Simulation summary

As measured, bulk La2O3 (P-3m1) has a band gap of 5.4 eV. hexagonal La2O3 (0001) (film 18.1 angstroms in thickness) was studied in HSE06@PBE, where its calculated band gap Eg equals 5.62 eV.
The (101) surface of SrCo2As2 (I4/mmm) (7.5 Å film) was studied in PBE, where its net spin moment equals 0.00 Bohr magnetons per atom.
Experimentally, AlCu (C2/m) has a volume of 14.03 Å³/atom (diffraction). Within EAM (force field), intermetallic AlCu (P-6m2, #187) is found to have a V/N of 12.8 Å^3/atom.
intermetallic FeIrCo12 (R-3, #148) was studied in SevenNet-l3i5 (machine-learned potential), where its Debye temperature derived from elastic moduli equals 416.5 K.
As measured, MgO (Fm-3m) has an electron affinity of 0.85 eV. Within PBEsol, the (10-10) surface of wurtzite MgO (P63mc) (8.6 Å film) is found to have an electron affinity χ of 2.61 eV.
Within MACE-MPA-0 (machine-learned potential), Ti3Hf2C2N3 (I4/mmm, #139) is found to have a bulk modulus of 275 GPa.
Al5In3Ga4As12 (P1) was studied in PBE, where its Al–neighbour distance averaged over the 4 closest atoms equals 2.488 Å.
Within LDA, a Sb atom occupying a S lattice site (next to 4 Cd) in Cd5ZnS3Se3 (P3m1, #156) (1 out of 9) is found to have a calculated maximum gap around the Fermi energy of 0.337 eV and a calculated energy gap between occupied and unoccupied states of 0.000 eV.